Computed values

| Formula | Symmetry | Method | Remark | ΔH$_f$ [eV atom⁻¹] | observed |
|---|---|---|---|---|---|
| corundum-type rhodium(III) oxide | - | r²SCANh | - | -0.95 | Rh2O3 (phase not stated): formation enthalpy = -91.5 kcal/mol (298 K) |
| LiInS$_2$ (lithium thioindate) | #33 | RPBE | - | -0.92 | - |
| MnP-type iridium monosilicide | - | HSEsol | - | -0.88 | formation enthalpy = -128.8 kJ/mol (powder, high-temperature direct synthesis calorimetry) |
| BiVO$_2$(SeO$_3$)$_2$ | #14 | revPBE | it relaxed far from the starting structure | -1.21 | - |
| Sc$_5$Ge$_3$ | #193 | r²SCAN | - | -0.92 | - |
| Li2ZnSnSe4 | Pc | r²SCAN | - | -0.95 | - |
| Ca$_{12}$Al$_{14}$O$_{33}$ (C12A7) | #82 | optB86b-vdW | - | -3.21 | Ca12Al14O33 (I-43d): formation enthalpy = -19374 kJ/mol (298 K) |
| monoclinic lithium zirconate | #15 | GGA-PBEsol | - | -2.80 | formation enthalpy = -1760.2 kJ/mol (298.15 K) |
| CrP$_4$ (chromium tetraphosphide) | #15 | BLYP | - | -0.19 | - |
| karrooite (magnesium dititanate) | #63 | r²SCAN | - | -3.27 | formation enthalpy = -2509 kJ/mol (298 K, NIST-JANAF thermochemical tables) |
| CrCl$_2$ (chromium(II) chloride) | #58 | vdW-DF3-opt2 | - | -1.09 | formation enthalpy = -398 kJ/mol (298 K, solution calorimetry) |
| SrMgSnSe$_4$ | #43 | HSE | - | -1.24 | - |
| cesium silver antimony chloride double perovskite | - | LAK | - | -1.63 | - |
| rock-salt silver(I) fluoride | #225 | rVV10 | - | -1.06 | formation enthalpy = -206 kJ/mol (298 K) |
| AlAs (aluminum arsenide) | - | optB88-vdW | - | -0.60 | formation enthalpy = -27.8 kcal/mol (298 K) |
| beta-sodium disulfide | #194 | OFR2 | - | -0.90 | formation enthalpy = -398 kJ/mol (powder, 298.15 K, experimental value quoted from the National Bureau of Standards tables) |
| α-vanadium(V) oxide | #59 | vdW-DF2 | - | -2.58 | formation enthalpy = -373 kcal/mol (298 K) |
| CrF$_2$ (chromium(II) fluoride) | #14 | vdW-DF2 | - | -2.60 | formation enthalpy = -757 kJ/mol (298 K) |
| pyrite-type platinum diantimonide | #205 | vdW-DF2 | - | -0.34 | formation enthalpy = -159.6 kJ/mol (powder, high-temperature direct synthesis calorimetry) |
| beta-germanium disulfide | - | DFT-LDA | - | -0.32 | formation enthalpy = -125 kJ/mol, or -0.431 eV per atom (at 298 K, by fluorine bomb calorimetry) |
| NaI (sodium iodide) | #225 | BLYP | - | -1.36 | formation enthalpy = -287.9 kJ/mol, or -1.492 eV/atom (rock salt (B1), 298 K) |
| Ba$_2$Cu$_3$O$_4$Cl$_2$ | #139 | GGA-PBE | - | -1.54 | - |
| rutile chromium dioxide | - | BLYP | - | -2.03 | formation enthalpy = -599 kJ/mol (298 K, thermochemical tables) |
| Pb$_7$Bi$_4$Se$_{13}$ | #12 | RPBE | it relaxed far from the starting structure | -0.45 | - |
| LaB$_4$ (lanthanum tetraboride) | #127 | BLYP | - | -0.53 | - |
| YbCl2 | Pbca | HSE06+D3 | - | -2.67 | formation enthalpy = -191.1 kcal/mol (298 K) |
| zinc-blende boron phosphide | #216 | optB86b-vdW | - | -0.45 | formation enthalpy = -115 kJ/mol (give or take 0.024, from β-rhombohedral boron and white phosphorus, at 298 K, by fluorine combustion calorimetry) |
| filled skutterudite CeOs$_4$P$_{12}$ | - | RPBE | - | -0.59 | - |
| Nd$_3$Ni$_{13}$B$_2$ | #191 | HSE06+D3 | - | -0.38 | - |
| 2H-tin disulfide | #164 | MACE-MPA-0 (a learned potential that was trained on PBE), at its own relaxed structure and not DFT's | - | -0.38 | formation enthalpy = -153.6 kJ/mol (298 K) |
| LiFePO$_4$ (LFP) | #62 | r²SCAN+D4 | - | -2.26 | formation enthalpy = -1616 kJ/mol (high-temperature drop calorimetry) |
| Na$_2$ZnGe$_2$Se$_6$ | #140 | rVV10 | - | -0.58 | - |